DFT results

HSE06@PBE run on YNaOS [P3m1] finished: theoretical min. direct gap = 4.895 eV
r2SCAN+D3(BJ) run on Zn5SeTe4 [R3m], (11-20) surface plane, 8.5 Å thick film finished: ionization potential = 5.5 eV
PBEsol run on MnP-type CrP, (100) surface plane, 5.3 Å thick film (remark: doubtful) finished: mean density of states in a window of roughly ±0.2 eV centred on EF = 1.077 states/eV per atom
PET-OMat-S (machine-learned potential) run on CoNi2Al3 [P-3m1], Sn(Al) (next to 2 Co and 6 Ni), 1 of 18 replaced finished: ΔE_sub = 1.6 eV
HSEsol run on HfZr3O8 [I-42m] finished: theoretical largest energy gap near the Fermi level = 5.729 eV, theoretical HOMO-LUMO energy gap ΔEHL = 5.729 eV
LDA run on SnSe, (001) surface slab, thickness ~12 Å, S replacing the outermost Se atoms finished: ionization potential = 4.6 eV
PBEsol+D3 run on MgGeN2 [P3m1] (remark: without LO-TO splitting) finished: highest phonon wavenumber at q = 0 (without LO–TO splitting) = 814 cm^-1
WC run on CoCuAl [I4mm], (110) surface, 6.0 Å film (remark: doubtful: it includes the strain energy of another functional's geometry) finished: surface energy γ = 2.2 J/m2
PBE run on Ag5Pb2O6 [P-31m], neutral N(i), 26-atom host supercell, chemical potentials taken from the elemental phases (remark: doubtful: it includes the strain energy of another functional's geometry) finished: defect formation energy = 2.9 eV
PBEsol run on 2H-SiC [P63mc], (10-10) surface, 13.3 Å film, hydrogen-capped finished: electron affinity χ = 2.5 eV
PBE run on GaBNP [R3m], (11-20) surface plane, 6.4 Å thick film finished: electron affinity χ = 4.0 eV
HSE06 run on ZrSnS4 [P3m1], Ga substituting for Sn, 1 in 4 (remark: doubtful) finished: total spin magnetic moment of the cell = 0.500 Bohr magnetons, maximum atom-resolved spin moment = 0.063 Bohr magnetons
r2SCAN run on Sc4PdPt3Sb4 [P-43m] finished: formation energy from the elements = -1.3 eV atom⁻¹
LDA run on GeSi2 [P3m1], As(Si) (next to 4 Si), 1 of 16 replaced finished: ΔE_sub = 0.4 eV
PBE+D3(BJ) run on Bi5SbTe9 [Cm], 2D sheet, 2 layers thick finished: theoretical min. direct gap = 0.555 eV
PBE run on B19 MoPt, (100) surface plane, 4.5 Å thick film finished: average nearest-neighbor distance ⟨dNN⟩ = 2.619 angstrom, z_max − z_min of the slab's atomic positions = 2.347 angstrom, minimum distance between any two atoms = 2.575 angstrom
revPBE+D3(BJ) run on Al2AsSb [R3m], neutral V(As), 28-atom host supercell, chemical potentials taken from the elemental phases (remark: doubtful: it includes the strain energy of another functional's geometry) finished: defect formation energy = 4.2 eV
MS2 run on InGaTe2 [R-3m], (11-20) surface plane, 8.3 Å thick film finished: workfunction = 4.6 eV
LDA run on hexagonal NiSe [P63/mmc], (10-10) surface plane, 6.3 Å thick film finished: workfunction = 5.1 eV
r2SCAN+SOC run on HfTaC2 [R-3m], (11-20) surface, 9.7 Å film (remark: doubtful: it includes the strain energy of another functional's geometry) finished: surface energy γ = 3.7 J/m2
PBE run on Na3AgI4 [P-43m] finished: average high-frequency dielectric constant = 3.002
PBEsol run on AuCu3-type YIn3 [Pm-3m] (remark: doubtful) finished: mean density of states in a window of roughly ±0.2 eV centred on EF = 0.470 states/eV per atom, avg. Fermi velocity vF = 6.400 10⁵ m/s
RPBE run on monoclinic NaOH (remark: doubtful: it relaxed to a cell whose proportions differ from the given one's by over 8%) finished: V/N = 12 Å³ per atom [experimental value: volume = 10.98 Å³/atom (diffraction)]
TPSS run on CaB6 [Pm-3m], C substituting for B, 2.08% C finished: theoretical HOMO-LUMO energy gap ΔEHL = 0.000 eV